{"formula": "EuNi4Sb2", "sg": "P42/mnm, no. 136", "xc": "MACE-MPA-0 (machine-learned potential)", "mean atomic volume [Å^3/atom]": 17.0}
{"formula": "In2BiSb", "sg": "P21/m, no. 11", "case": "(100) in-plane biaxial strain of -0.75%", "xc": "r²SCAN", "remark": "doubtful: it relaxed to a cell whose proportions differ from the given one's by over 8%", "mean atomic volume [Å^3/atom]": 30.9}
{"formula": "Au3AgIn2", "sg": "P3m1, no. 156", "xc": "PET-OMat-S (machine-learned potential)", "mean atomic volume [Å^3/atom]": 20.3}
{"formula": "Nb3Au", "sg": "Pm-3n, no. 223", "case": "(111) in-plane biaxial strain of +3%", "xc": "r²SCAN", "mean atomic volume [Å^3/atom]": 18.1, "experiment": "unstrained Nb3Au (Pm-3n): volume 17.66 Å³/atom (diffraction)"}
{"formula": "CuAgGa4As2Te4", "sg": "C222", "case": "at 2 GPa", "xc": "PET-MAD-S 1.6 (machine-learned potential)", "mean atomic volume [Å^3/atom]": 26.0}
{"formula": "K2BaIrO4", "sg": "I-4m2, no. 119", "case": "(001) in-plane biaxial strain of +1%", "xc": "HSE06", "mean atomic volume [Å^3/atom]": 18.0}
{"formula": "Ru4PtGa5", "sg": "P4/mmm, no. 123", "xc": "r²SCAN", "mean atomic volume [Å^3/atom]": 13.7}
{"formula": "Mg2Ni10As3P", "sg": "C2", "case": "-1.5% biaxial strain in the (010) plane", "xc": "CHGNet 0.3.0 (machine-learned potential)", "mean atomic volume [Å^3/atom]": 13.0}